Simulation summary

PBEsol predicts that Ag3 Cu2 Ni2 [C2/m] has a volume per atom of 13.3 Å³ per atom.

HSE06 gives O1 Zr2 [P4_2/mnm] a volume per atom of 15.8 Å³ per atom.

r2SCAN+rVV10 gives C10H10FeN4O10 [P-1] (at 1.5 GPa) a volume per atom of 8.9 Å³ per atom. In experiments on C10H10FeN4O10 (P-1) at ambient pressure, the volume is 10.39 Å³/atom (298 K, diffraction).

HSE06 gives Pt2 Sn1 Sr5 [I4/mcm] a volume per atom of 33.1 Å³ per atom.

CHGNet 0.3.0 (machine-learned potential) gives SiS2 (silicon(IV) sulfide) [I-42d] (at 6 GPa) a volume per atom of 19.3 Å³ per atom. Experimentally, SiS2 (I-42d) at ambient pressure has a volume of 21.34 Å³/atom (diffraction).

rev-vdW-DF2 gives CoCl3 (cobaltic chloride) [R-3] a volume per atom of 19.8 Å³ per atom.

MACE-MPA-0 (machine-learned potential) predicts that Al3 Co3 Nb1 Ta1 [P4mm] has a volume per atom of 13.9 Å³ per atom.

HSE06 predicts that Ag2 Cu1 Sn4 [C2/m] has a volume per atom of 22.2 Å³ per atom.

PET-OMat-S (machine-learned potential) gives Hf1 O6 Sr1 Ti2 [P-6m2] a volume per atom of 13.7 Å³ per atom.

EAM (force field) gives Fe4 Ni5 Pt1 [C2/m] a volume per atom of 11.3 Å³ per atom.

GAM predicts that Ni5 Zr1 [C2/m] has a volume per atom of 12.6 Å³ per atom.

r2SCAN predicts that Ca6 O7 S1 Ta1 [F-43m] has a volume per atom of 15.6 Å³ per atom.

SCAN+rVV10 gives Be4 Na1 Sb3 [R-3m] a volume per atom of 20.0 Å³ per atom.

r2SCAN gives La2NSeF [C2/m] a volume per atom of 22.0 Å³ per atom.

r2SCAN predicts that Bi1 P3 Y4 [Pm-3m] has a volume per atom of 25.1 Å³ per atom.

PBEsol gives Ir1 Pd2 [I4/mmm] (at 8 GPa) a volume per atom of 13.9 Å³ per atom.

PBEsol predicts that B1 aluminium nitride (+0.75% uniaxial strain along [001]) has a volume per atom of 8.3 Å³ per atom. When unstrained AlN (P63mc) is measured, the volume is 10.43 Å³/atom (diffraction).

r2SCAN gives Ga3BP2Sb2 [Cm] a volume per atom of 21.8 Å³ per atom.

PBEsol gives Hg1 Mg2 S4 Zn1 [P3m1] a volume per atom of 22.4 Å³ per atom.

rVV10 gives S1 Se7 Sn3 Ta1 [P3m1] a volume per atom of 25.6 Å³ per atom.

MACE-MPA-0 (machine-learned potential) gives Co1 S4 Ti2 [C2/m] a volume per atom of 15.9 Å³ per atom.

PBEsol gives Co1 La1 Mn1 P2 [F222] a volume per atom of 15.5 Å³ per atom.

r2SCAN predicts that Cd5 Hg1 S5 Te1 [P3m1] has a volume per atom of 27.1 Å³ per atom.

PBEsol predicts that Co2 Si2 Ta1 [I4/mmm] (-2.4% biaxial strain in the (100) plane) has a volume per atom of 12.1 Å³ per atom.